At the r²SCAN level, tetragonal CsPdF3 (space group I4/mcm) shows a ρ of 5.49 g cm⁻³, an energy relative to competing phases of 60 meV per atom and a crystal binding energy relative to isolated atoms of 3.57 eV/atom.
At the r2SCAN+U level, FeNb2O6 (space group C2/m) shows a largest atomic magnetic moment of 3.53 μ_B, a magnetization of 0.00 T and a ferromagnetic stabilization energy relative to the lowest competing magnetic order of -5 meV per magnetic atom. As measured, FeNb2O6 (Pbcn) has an ordered moment of 3.87 μB (for Fe, 4.2 K).
At the r²SCAN level, monoclinic LiCuMnSe2 (space group P21/m) shows an average volume per atom of 19.0 Å3/atom.
According to r²SCAN, cubic PtCu3 (space group Pm-3m) has a formation energy from the elements of -0.16 eV/atom. Experiment gives it a formation enthalpy of -43.19 kJ/mol (powder, direct synthesis calorimetry).
At the r2SCAN+rVV10 level, tetragonal CrOF3 (space group P42/mnm) shows a ρ of 3.65 g cm⁻³, an energy relative to competing phases of 282 meV per atom, a crystal binding energy relative to isolated atoms of 4.09 eV/atom and a density of states at the Fermi energy of 0.59 per eV per atom.
At the r²SCAN level, Li2ReO4 (space group Cmce) shows a largest altermagnetic splitting between spin-up and spin-down bands of 0.02 eV, an avg. altermagnetic splitting ΔE_avg of 0.006 eV and an energy of the lowest non-altermagnetic order relative to the lowest altermagnetic order of 0.0 meV per magnetic atom.
According to r²SCAN, Gd2C6P (space group P-3m1) has a largest atomic magnetic moment of 7.01 μ_B, a magnetization of 0.00 T, a magnitude of the spin polarization at the Fermi level of 0.0 % and a ferromagnetic stabilization energy relative to the lowest competing magnetic order of -24 meV per magnetic atom.
At the PBE level, cubic K2LiAlF6 shows a calculated direct band gap of 7.45 eV.